With r2SCAN+U, we obtain for CoPO4 (space group Cc) a max. atomic moment of 2.90 μB, a magnetization of 0.00 T and a magnetic energy difference ΔE = E_other − EFM (lowest-energy other order) of -14 meV per magnetic atom. In the lab, CoPO4 (Pnma) shows an ordered moment of 3.1 μB (for Co, neutron powder diffraction). With r2SCAN meta-GGA, we obtain for the (1 1 1) face of pyrochlore Hf2La2O7 (remark: may be polar) a surface energy σ of 1.57 J m-2. Calculations on wurtzite AlN with r2SCANh yield a net magnetic moment μ of 0.00 Bohr magnetons per atom. Calculations on Li2FeSiO4 (space group Pmn21) with r2SCAN meta-GGA yield a net magnetic moment μ of 0.00 Bohr magnetons per atom. Calculations on CdZn2Te3 (space group Cc) with r2SCAN+rVV10 yield a ΔEf of -0.52 eV per atom. With full matrix elements in PBEsol, on HSE06's bands, we obtain for chalcopyrite ZnSiAs2 a μh from full matrix elements of 670 cm² V⁻¹ s⁻¹. Calculations on bismuth magnesium tin oxide (Bi2MgSnO6) (space group P2_1/c) (temperature: 300) with Boltzmann equation in the hybrid HSE06 yield a directionally averaged HSE06 κL at room temperature of 1.3 W/m·K, a HSE06-BTE phonon thermal conductivity at room temperature, minimised over all directions of 1.26 W/m·K, a highest-to-lowest directional ratio of lattice thermal conductivity κl at room temperature obtained by solving the BTE with HSE06 of 1.10, a phonon ⟨Γ/ω⟩ at room temperature (HSE06, BTE) of 7.35 % and a relative coherence contribution to the lattice thermal conductivity at room temperature (BTE, HSE06) of 44.03 %. With r2SCAN meta-GGA, we obtain for holmium vanadium oxide (HoVO4) (space group I4_1/a) a high-frequency relative permittivity of 4.66, a lowest Γ-point optical vibrational wavenumber of 117 1/cm, a maximum zone-center phonon frequency with LO-TO splitting of 920 1/cm and a mean infrared-active phonon frequency of 202 1/cm.